Simulation summary

crystal; symmetry; system; theory; remark; calculated E_g [eV]; experimental value
ZrHfO4; P-4m2; -0.8% uniaxial strain along [110]; GW (G0W0 from PBE); -; 5.90; -
BeTeO4; I-4; -; rSCAN; -; 3.51; -
VW3S5Se3; P3m1; -; DFT-LDA; -; 0.00; -
Sn2Ge2SSe3; Pm; -; r2SCAN+rVV10; -; 1.02; -
GeSi7; Amm2; -; HSE06 hybrid DFT; -; 1.09; -
polar orthorhombic HfO2; Pca21; -; PBE0@PBE; -; 7.03; HfO2 (phase not stated): band gap = 6.0 eV (gate oxide)
β-AlAgO2; -; at 8 GPa; HSE06 hybrid DFT; -; 2.48; AlAgO2 (Pna21) at ambient pressure: band gap = 2.83 eV
CaSr2O3; P-3m1; +2.4% biaxial strain in the (0001) plane; r2SCAN meta-GGA; -; 3.85; -
FeNaN; P63mc; -; HSE06 hybrid DFT; -; 1.06; -
SnGe3C4; Pm; -; DFT (PBE); doubtful: the gap is so narrow that the bands may be crossed or inverted; 0.02; -
W3Nb; Ama2; -; DFT (PBEsol); -; 0.00; -
Al2PSb; R3m; -2% biaxial strain in the (0001) plane; DFT (PBE); -; 0.38; -
Ti2WHfSi4; Pm; +1.6% uniaxial strain along [100], other dimensions held; AM05; -; 0.00; -
Si3Ge3N8; Pm; -; HSE06 hybrid DFT; -; 4.64; -
In8Te2Se3S3; P3m1; -; PBE+D3(BJ); -; 0.19; -
Hf2S3Se; P3m1; at 2 GPa; HSEsol; -; 1.02; -
Hf2TiS3Se3; P3m1; +2.4% biaxial strain in the (0001) plane; DFT (PBE); -; 0.17; -
InNi2Sb; Immm; at 8 GPa; PW91; -; 0.00; -
In3AlPAs3; P3m1; -; r2SCAN meta-GGA; -; 0.71; -
cubic PbTiO3; Pm-3m; -; GW (G0W0 from PBE); -; 3.04; -
ZnHgSe2; R3m; -; PBEsol0; -; 1.41; -
PtRu3SiGe3; Pm; -; DFT (PBE); -; 0.00; -
Na2NiCl4; I41/amd; spins ferromagnetic; HSE06 hybrid DFT; -; 0.00; -
Ta4C3N; Fmm2; -; DFT (PBEsol); -; 0.00; -
Nb3Ta2C2N3; Amm2; -1% biaxial strain in the (001) plane; RPBE; -; 0.00; -
SiGeO4; I41md; +2% uniaxial strain along [001], other dimensions held; HSE06@PBE; -; 4.61; -
Pb2LaTaO6; Pmm2; at 1.5 GPa; HSE06@PBE; -; 2.92; -
Cd2Zr2P3Cl3; C2/m; -; HSE06 hybrid DFT; -; 1.48; -
MoSSe; -; free-standing 2D crystal; DFT (PBEsol); -; 1.70; -
ZnGaInO4; R3m; +1.5% biaxial strain in the (0001) plane, other dimensions held; DFT (PBE); -; 1.03; unstrained ZnGaInO4 (phase not stated): band gap = 3.4 eV
LaAu3SiAl; P2/m; -1.5% uniaxial strain along [100]; DFT (PBEsol); -; 0.00; -
LiNbO3-type SnZnO3; -; -; PBE0@PBE; -; 3.78; band gap = 3.4 eV